DFT results

| formula | space group | system | method | remark | result | experiment |
|---|---|---|---|---|---|---|
| Co | Fm-3m | - | LDA | - | V/N 10.0 Å^3/atom | volume 11.13 Å³/atom (291 K, diffraction) |
| ordered GeS₀.₂₅Se₀.₇₅ | Pm, #6 | (001) biaxial strain, ε = +1% | LDA | - | harmonic mean of the directional hole effective masses 0.482 m_e; strain energy 1.439 meV/atom; direction-averaged in-plane stress σ_ip (positive for tension) 1.065 GPa | - |
| TiW | Cmmm | +3% uniaxial strain along [010] | PBEsol | doubtful | strain energy 9.127 meV/atom | - |
| Hf₂Si₂PI | P4mm, #99 | - | PBEsol | doubtful | density of states N(E) averaged over approximately E_F ± 0.2 eV 0.190 states/eV per atom | - |
| lonsdaleite (carbon) | P6₃/mmc, #194 | - | GFN1-xTB (tight binding) | - | elastic constant C44 444.9 GPa | - |
| zinc-blende ZnS | F4̄3m, #216 | pressurized to 4 GPa | GW (G0W0 from PBE) | - | calculated direct band gap 3.349 eV | ZnS (cubic, F-43m) at ambient pressure: band gap 3.68 eV (298 K) |
| NbCo₂Al | P4/mmm, #123 | - | PBE | - | lowest zone-center optical phonon frequency (negative if imaginary) 162.3 cm^-1 | - |
| CaC2-type strontium dicarbide | - | - | PBEsol | - | V/N 18.4 Å^3/atom | volume 19.09 Å³/atom (diffraction) |
| ordered Mg₀.₄Zn₀.₆O | Imm2, #44 | (001) biaxial strain, ε = +1% | PBEsol | - | calculated band gap E_g 1.36 eV | Mg0.4Zn0.6O (alloy, wurtzite, P63mc): optical gap 4.35 eV (film, 298 K, direct-gap plot, excitonic edge, barrier layer, optical transmittance) |
| BiPb₂TaO₆ | Fm3̄m, #225 | - | r2SCAN | - | electron effective mass m* 0.35 m_e | - |
| Sc₂Ge₂Te₅ | P3̄m1, #164 | (0001) biaxial strain, ε = -1% | rVV10 | - | lowest zone-center optical phonon frequency (negative if imaginary) 10.60 cm^-1 | - |
| ordered Hf₀.₅Zr₀.₂₅Ti₀.₂₅O₂ | P4̄2m, #111 | under uniaxial strain of -0.75% in the [100] direction | LDA | doubtful | harmonic mean of the directional hole effective masses 2.173 m_e | - |
| CsCa₄AsO₃ | P6̄m2, #187 | - | revTPSS | - | electron effective mass m* 0.38 m_e | - |
| Na2OsO4 | P-62m | - | MACE-MPA-0 (machine-learned potential) | - | V/N 12.5 Å^3/atom | - |
| MgSnO₂ | P4mm, #99 | - | PBE+D3(BJ) | - | E_f -1.75 eV/atom | - |
| K₅AgS₃ | P6̄2m, #189 | - | r2SCAN | doubtful | harmonic mean of the directional hole effective masses 4.107 m_e | - |
| TiVO₄ | I4̄m2, #119 | - | PBE | - | net magnetization 0.16 Bohr magnetons per atom | - |
| La4LuSc3O12 | P-1 | -1% uniaxial strain along [001] | r2SCAN | - | electron effective mass m* 1.42 m_e | - |
| ordered Sn₀.₁₂₅Si₀.₈₇₅C | P3m1, #156 | - | PBE0@PBE | - | calculated band gap E_g 2.35 eV | - |
| gallium (Ga) | I4̄3d, #220 | (111) biaxial strain, ε = -1% | revPBE+D3(BJ) | - | calculated band gap E_g 0.00 eV | unstrained Ga (Cmce): band gap 0 eV (a metal, no gap) |
| MoSn₃S₈ | R3̄m, #166 | - | RPBE | doubtful: the run may have ended in a false, metastable or unconverged electronic or spin state | density of states N(E) averaged over approximately E_F ± 0.4 eV 0.484 states/eV per atom; maximum atom-resolved spin moment 0.000 μ_B | - |
| CsCl-type MnHg | Pm-3m | - | MS2 | not the ground state | E_f 0.10 eV/atom | formation enthalpy -1 kcal/mol |
| Ta₂NbTiN₄ | P3m1, #156 | (0001) biaxial strain, ε = +1% | PBEsol | - | lattice strain perpendicular to the (0001) planes -0.517 % | - |
| lithium gallium sulfide (LiGaS₂) | P3̄m1, #164 | (0001) biaxial strain, ε = -3% | GW (G0W0 from PBE) | - | calculated direct band gap 3.075 eV | unstrained LiGaS2 (Pna21): band gap 4.15 eV |
| PdTaNbSe6 | - | sheet, +1.2% biaxial strain in its plane | PET-OMat-S (machine-learned potential) | - | strain energy 2.728 meV/atom; average in-plane stress σ_2D (+ tensile, − compressive) 0.975 N/m | - |
| In₂B₃NAs₄ | R3m, #160 | - | PBE | - | E_f 0.22 eV/atom | - |
| Mn2PdAu | Fm-3m | - | rVV10 | not the ground state | density of states N(E) averaged over approximately E_F ± 0.2 eV 0.631 states/eV per atom; Fermi velocity averaged over the Fermi surface 5.849 10⁵ m/s; spin polarisation near the Fermi level -48.64 %; maximum atom-resolved spin moment 3.884 μ_B | - |
| niobium dioxide (NbO₂) | I4₁/amd, #141 | - | LDA | - | V/N 11.2 Å^3/atom | NbO2 (I41/a): volume 11.72 Å³/atom (diffraction) |
| Ag₃In₃SnSb | Pm, #6 | (010) biaxial strain, ε = +1.2% | r²SCAN+rVV10 | doubtful | density of states N(E) averaged over approximately E_F ± 0.2 eV 0.354 states/eV per atom | - |
| lanthanum hexaboride (LaB₆) | Pm3̄m, #221 | - | PBE | - | a-axis length 4.152 Å; D_calc 4.727 g/cc; mean nearest-neighbour distance 1.858 Å; shortest B nearest-neighbour distance 1.659 Å; maximum first-shell B–neighbour separation r_max 1.763 Å | a = 4.153 Å (cubic hexaboride, 10 K, neutron powder diffraction), density 4.72 g/cm³ (cubic, CsCl type) |
| CuZr | Cm, #8 | (001) biaxial strain, ε = -1% | PET-OMAD-S (machine-learned potential) | - | V/N 16.7 Å^3/atom | - |
| IrNi₃Ge₂Si₂ | Pm, #6 | (001) biaxial strain, ε = +2% | revPBE | - | V/N 14.1 Å^3/atom | - |